DFT results

When PrFeO3 perovskite is calculated with r2SCAN+U, the bulk modulus is 180 GPa.
We ran GGA-PBEsol on MgVN2 (R-3m) and found that its bulk modulus is 224 GPa.
We ran GGA-PBEsol on LuScTcAu (P4/nmm) and found that its bulk modulus is 121 GPa.
When GaGePo (R-3m) is calculated with r2SCAN+rVV10, the bulk modulus is 33 GPa.
When Zn3Fe2Al4Te12 (Cm) is calculated with r2SCAN+rVV10, the bulk modulus is 31 GPa.
We ran r²SCAN on Mn2NiGe2 (P-6m2) and found that its bulk modulus is 111 GPa.
We ran r²SCAN on CoRuS4 (P21/c) and found that its bulk modulus is 141 GPa.
When Pd3Te2 (Ia-3d) is calculated with r²SCAN, the bulk modulus is 101 GPa.
We ran r2SCAN+rVV10 on CoRhBi2 (Pmm2) and found that its bulk modulus is 53 GPa.
We ran r2SCAN+rVV10 on alphaII-VO(PO4) and found that its bulk modulus is 50 GPa.
When Sc3ZrO (Cm) is calculated with r²SCAN, the bulk modulus is 90 GPa.
As measured, MoN2 (3-layer polytype, R3m) has a bulk modulus of 77 GPa (powder, 300 K, synchrotron XRD in diamond-anvil cell). When MoN2 (P-6m2) is calculated with r²SCAN, the bulk modulus is 349 GPa.